With PET-OMAD-S (machine-learned potential), we obtain for monoclinic LaTe₂ [C2/m] an atomic volume of 35.8 Å3/atom. Measurements on LaTe2 (P4/nmm) find a volume of 31.74 Å³/atom (diffraction).
With r2SCAN, we obtain for alpha-LiIO₃ (at 10 GPa) an average lattice thermal conductivity at 300 K of 5.793 W/mK, a κph(300 K) perpendicular to the c axis of 5.377 W/mK, a c-axis component of the lattice thermal conductivity tensor at 300 K of 6.625 W/mK and an average κL at 300 K (isotopically pure) of 5.803 W/mK. Experimentally, LiIO3 (P63) at ambient pressure has a thermal conductivity of 1.27 W/(m K) (in the basal plane, 298 K) and a thermal conductivity of 0.65 W/(m K) (along c, 298 K). Experimentally, LiIO3 (α, P63) at ambient pressure has a thermal conductivity of 0.65 W/(m K) (single crystal, along c).
With MACE-MPA-0 (machine-learned potential), we obtain for trigonal Nb₄Ru₃Mo₂ [P3̄m1] a lowest ω_opt(Γ) (< 0 if imaginary) of 107.2 cm^-1.
Calculations on monoclinic Cs₂Be₂BrCl₅ [Cm] with r2SCAN yield a highest Gamma-point phonon wavenumber of the calculated cell of 625.0 cm^-1 and a mixing energy relative to CsBeCl₃ and CsBeBr₃ in the C2/m structure of 4.638 meV atom⁻¹.
With PBEsol, we obtain for orthorhombic ScYN₂ [Pmmm] an E_form of -1.93 eV per atom.
With PBEsol, we obtain for trigonal Ti₂SiGe₃ [P3m1] (on the lattice of Sn2SiGe3) a lowest ω_opt(Γ) (< 0 if imaginary) of 14.05 cm^-1.
Calculations on HfSe3 [P21/m] (+1.5% uniaxial strain along [010]) with HSE06+D3(BJ) yield an atomic volume of 22.4 Å3/atom.
Calculations on orthorhombic MnO₂ [Pnnm] with OFR2 yield a net magnetic moment μ of 0.00 μ_B/atom.
Calculations on CrB-type WB (+2.4% uniaxial strain along [010]) with HISS yield a DOS near EF (about ±0.2 eV) of 0.323 states/eV per atom, a ⟨vF⟩ of 8.022 10⁵ m/s, an energy difference ΔE with respect to the unstrained lattice of 7.514 meV atom⁻¹ and a uniaxial normal stress (compression negative) of 9.363 GPa.
With HSE06, we obtain for Cu2ZnSnS4 [I-4] a calculated minimum direct energy gap of 1.315 eV.
Calculations on ScInAl2N4 [P2/m] with PBEsol yield a calculated minimum direct energy gap of 1.875 eV.
With PET-OMat-S (machine-learned potential), we obtain for cubic Ti₃ZnC [Pm3̄m] a GH of 104.8 GPa, a Young's modulus E in the Hill approximation of 253.0 GPa, an elastic tensor component C11 of 322.3 GPa, an elastic tensor component C12 of 55.02 GPa, an elastic tensor component C44 of 88.99 GPa and a Poisson's ratio (Hill) of 0.207.
With MACE-MPA-0 (machine-learned potential), we obtain for tetragonal SrNiGaGe₂ [I4mm] a GH of 37.11 GPa, a Young's modulus E in the Hill approximation of 94.14 GPa, an elastic tensor component C11 of 114.2 GPa, an elastic tensor component C12 of 35.80 GPa, an elastic tensor component C13 of 46.49 GPa and an elastic tensor component C33 of 126.8 GPa.
With PBEsol on HSE06 bands with spin–orbit coupling, we obtain for tetragonal Sr₂SSe [P4/mmm] (-0.75% biaxial strain in the (110) plane) a mean mobility of electrons over crystal directions at 300 K of 50.69 cm² V⁻¹ s⁻¹, a mean electron mobility in the plane of strain at 300 K of 49.64 cm² V⁻¹ s⁻¹ and an electron drift mobility at 300 K, perpendicular to the strain plane of 52.77 cm² V⁻¹ s⁻¹.
Calculations on trigonal CsRbTeF₆ [P3] with r2SCAN yield a calculated band gap of 5.26 eV.
With evGW0@r2SCAN, we obtain for orthorhombic CsAu₂PSe₄ [I222] (at 1.5 GPa) a calculated minimum direct energy gap of 2.591 eV.
Calculations on triclinic Ba₃Hf₃Sb₂P₄ [P1̄] with PBEsol yield a lowest ω_opt(Γ) (< 0 if imaginary) of 64.12 cm^-1.
With HSEsol, we obtain for tetragonal MgZnGa [I4mm] a calculated band gap of 0.00 eV.
With r2SCAN+SOC, we obtain for trigonal Mg₄Bi [P3̄m1] an atomic volume of 24.9 Å3/atom.
Calculations on monoclinic Sn₄Te₃S₂Se₃ [Cm] with rVV10 yield an average distance d_avg from S to the 3 nearest atoms of 2.692 Å and an average distance d_avg from Te to the 3 nearest atoms of 2.984 Å.
With r2SCAN, we obtain for trigonal ScAg₂InO₄ [P3̄m1] a lowest ω_opt(Γ) (< 0 if imaginary) of 30.29 cm^-1, an average lattice thermal conductivity at 300 K of 18.67 W/mK, a c-axis component of the lattice thermal conductivity tensor at 300 K of 21.90 W/mK and an average κL at 300 K (isotopically pure) of 18.75 W/mK.
With PBEsol, we obtain for tetragonal MgZr₂Ga [P4/mmm] a lowest ω_opt(Γ) (< 0 if imaginary) of 146.6 cm^-1, a phonon-limited basal-plane resistivity at 300 K of 22.68 uOhm cm, an e-ph resistivity at 300 K (I ∥ c) of 57.44 uOhm cm, an electron-phonon coupling strength λ of 0.520 and a mean free path le of conduction electrons at 300 K of 4.315 nm.
Calculations on rhombohedral YIr₂Zn [R3m] with vdW-DF2 yield a DOS near EF (about ±0.2 eV) of 0.621 states/eV per atom and a ⟨vF⟩ of 3.439 10⁵ m/s.
With r2SCAN+rVV10, we obtain for hexagonal TiCoGe [P6̄m2] a net magnetic moment μ of 0.27 μ_B/atom.